Calculated properties

Calculations on TaCoNiAl (P3m1) (3 + 3 superlattice) with r2SCAN yield a formation energy of -0.48 eV per atom.
With HSE06, we obtain for TaWRu4In2 (R-3m) (1 + 1 superlattice) a computed band gap of 0.00 eV.
Calculations on InSb (P4/nmm) with PBEsol yield a volume of 27.5 Å³ per atom. In experiments on InSb (F-43m), the volume is 34.12 Å³/atom (diffraction).
With HSE06, we obtain for MgHfZrIn (Pmma) (1 + 1 superlattice) a computed band gap of 0.00 eV.
Calculations on Sc4AuCuAgCd (R-3m) (2 + 2 superlattice) with HSE06 yield a volume of 19.8 Å³ per atom.
Calculations on Ca2Co3Pb (R-3m) with r2SCAN yield a density of states within about 0.4 eV of the Fermi level of 0.583 states/eV per atom, a spin polarisation near the Fermi level of -47.76 % and a largest spin moment on one atom of 1.752 μB.
With LDA, we obtain for Sc2IrCo (Fm-3m) a magnetic moment of 0.03 μB per atom.
With PBEsol, we obtain for InAl2NAsP (Pm) (1 + 1 superlattice) a formation energy of -0.37 eV per atom.
With PET-MAD-S 1.6 (machine-learned potential), we obtain for Sr3MgSe4 (P4/mmm) a volume of 28.5 Å³ per atom.
Calculations on CsLuTe2 (R-3m) with HSE06 yield a volume of 38.5 Å³ per atom.
Calculations on AgAuIn2 (P21/c) (2 + 2 superlattice) with r2SCAN yield a formation energy of -0.14 eV per atom.
Calculations on Hf2C (Fd-3m) with MS-PBEl yield a density of states within about 0.4 eV of the Fermi level of 0.367 states/eV per atom.